Calculated properties

HSE06 predicts that monoclinic Li₂Al₂SeS₃ (space group C2, no. 5) has a theoretical Eg of 4.4 eV.

PET-OMat-S (machine-learned potential) predicts that monoclinic Ga₂BNAs₂ (space group Cm, no. 8) has a highest phonon frequency at q = 0 for the cell used in the calculation of 623.7 cm-1.

r²SCAN predicts that hexagonal Zr₃Cu₄Ga₂ (space group P6̄2m, no. 189) has a volume per atom of 16 Å^3/atom.

HSE06 gives B1 zinc selenide ((001) plane strained biaxially by +3%) (remark: without LO-TO splitting) an ω_max(Γ) of 111 cm-1. When unstrained ZnSe (zinc blende, F-43m) is measured, the highest zone-centre phonon is 205 cm⁻¹ (powder, 300 K, Raman scattering).

HSE06 predicts that orthorhombic Si₇C (space group Pmm2, no. 25) (remark: without LO-TO splitting) has an ω_max(Γ) of 722 cm-1.

HSE06 predicts that rhombohedral Nb₃Mo₃AlSn (space group R3, no. 146) has an E_f of -0.2 eV per atom.

PBEsol predicts that tetragonal HfTiAu₂ (space group P4mm, no. 99) (remark: without LO-TO splitting) has an ω_max(Γ) of 254 cm-1.

PBEsol predicts that monoclinic YCuSe₂ (space group C2/m, no. 12) (remark: doubtful) has a mean electronic dielectric constant ε∞ of 10.24 and a directionally averaged long-wavelength refractive index of 3.201.

LDA gives tetragonal SrMg₂Zn₂ (space group I4/mmm, no. 139) (remark: doubtful: it includes the strain energy of another functional's geometry) an E_f of -0.1 eV per atom.

LDA predicts that rhombohedral V₄Mo (space group R3̄m, no. 166) (external pressure of 8 GPa) has a D(E) averaged from about 0.2 eV below to about 0.2 eV above EF of 1.327 states/eV per atom.

MS-PBEl gives trigonal Al₃AsSb₂ (space group P3m1, no. 156) a volume per atom of 28 Å^3/atom.

PBEsol gives tetragonal CaPbCl₄ (space group P4/mmm, no. 123) a theoretical minimum vertical band gap of 3.854 eV.

PET-OMAD-S (machine-learned potential) predicts that monoclinic GeSiS₂Se₂ (space group C2, no. 5) (remark: without LO-TO splitting) has an ω_max(Γ) of 510 cm-1.

PBEsol gives tetragonal SrNi₂As₂ (space group I4/mmm, no. 139) (under biaxial strain of +3% in the (100) plane, other dimensions fixed) a lowest zone-centre optic mode frequency (negative when imaginary) of -60.85 cm-1.

rev-vdW-DF2 predicts that La2Pd2GeAs (space group P-6m2) (at 4 GPa) has a volume per atom of 22 Å^3/atom.

PBEsol predicts that cubic Li₂AgSn (space group Fm3̄m, no. 225) (keeping the Rh₂AgSn lattice) has a D(E) averaged from about 0.2 eV below to about 0.2 eV above EF of 0.267 states/eV per atom, a mean Fermi velocity ⟨vF⟩ of 11.23 10⁵ m/s, a ħω_p (directional average) of 7.496 eV and a mean ρ0 × λ over crystal directions of 9.739 10⁻¹⁶ Ω m².

PBEsol predicts that trigonal Co₂SnSi₂ (space group P3̄m1, no. 164) has a K0 of 161 GPa.

PET-MAD-S 1.6 (machine-learned potential) predicts that trigonal PdAuAgSn₂ (space group P3m1, no. 156) has a volume per atom of 21 Å^3/atom.

PBEsol gives Nb2W2TiC5 (space group P3m1) a lowest zone-centre optic mode frequency (negative when imaginary) of 51.63 cm-1.

PET-MAD-S 1.6 (machine-learned potential) gives rhombohedral Ti₂GaC (space group R3m, no. 160) (remark: without LO-TO splitting) an ω_max(Γ) of 630 cm-1.

OFR2 gives tetragonal Ba₂SrMgO (space group P4/mmm, no. 123) an E_f of -1.1 eV per atom.

PBEsol gives CoSi (space group C2/m) (remark: doubtful: it relaxed to a cell whose proportions differ from the given one's by over 8%) a D(E) averaged from about 0.2 eV below to about 0.2 eV above EF of 0.735 states/eV per atom and a mean Fermi velocity ⟨vF⟩ of 3.498 10⁵ m/s.

rVV10 gives monoclinic Sn₂Se₂S (space group Pm, no. 6) a volume per atom of 26 Å^3/atom.

WC gives tetragonal BaPbSe₂ (space group P4/mmm, no. 123) (remark: doubtful) a mh* (harmonic average over directions) of 0.185 m0.